TaNbAsP in Pmn21, 2 + 2 superlattice; PET-OMat-S (machine-learned potential); shear modulus (VRH average): 101.1 GPa; Young's modulus E in the Hill approximation: 255.7 GPa
MoReW₆ in Pmmm, 2 + 2 superlattice; MACE-MPA-0 (machine-learned potential); volume per atom: 16 Å³ per atom
face-centered cubic Pd; PET-OMAD-S (machine-learned potential); volume per atom: 15 Å³ per atom [experiment: volume 14.71 Å³/atom (diffraction)]
CdZnMg₂Te₄ in P-4m2, 3 + 3 superlattice; PET-MAD-S 1.6+D3(BJ) (machine-learned potential); heat of formation: -0.8 eV/atom
InBAl₂Sb₂As₂ in Pmm2; PW91; density of states within about 0.4 eV of the Fermi energy: 0.067 states/eV per atom
AlCsF₄ in I-4m2; DFT-PBEsol; volume per atom: 19 Å³ per atom [experiment: AlCsF4 (P-62m): volume 16.12 Å³/atom (diffraction)]
Ni₂PtCo in P2/m; PW91; calculated band gap: 0.0 eV
FeCoNi in P3m1; DFT-r2SCAN; net magnetization: 1.8 Bohr magnetons per atom [experiment: Fe0.3333Co0.3333Ni0.3333 (alloy, Fm-3m): saturation moment per atom 1.7 μB (5 K, SQUID magnetometry)]
CuCo in P4/mmm, 3 + 3 superlattice; DFT-PBE; heat of formation: 0.1 eV/atom
TaSiC₂ in P6₃mc; revTPSS (remark: doubtful: it includes the strain energy of another functional's geometry); heat of formation: 0.0 eV/atom
AgNaO in P4/mmm, 2 + 2 superlattice; MACE-MPA-0 (machine-learned potential); volume per atom: 15 Å³ per atom [experiment: AgNaO (I-4m2): volume 17.37 Å³/atom (diffraction)]
VMgAsP in P-3m1, 4 + 4 superlattice; DFT-r2SCAN; calculated band gap: 0.0 eV
YLaO₃ in P3m1, 1 + 1 superlattice; DFT-PBEsol; volume per atom: 15 Å³ per atom
CoZnOTe in P3m1; DFT-PBEsol; density of states within about 0.4 eV of the Fermi energy: 0.741 states/eV per atom; electron spin polarization in an energy window around EF: -76.55 %; largest atomic spin magnetic moment: 2.160 Bohr magnetons
Bi₂Ca in Cmcm; MACE-MPA-0 (machine-learned potential); heat of formation: -0.6 eV/atom
Sn2SSe in P4/mmm; SevenNet-l3i5 (machine-learned potential); heat of formation: -0.4 eV/atom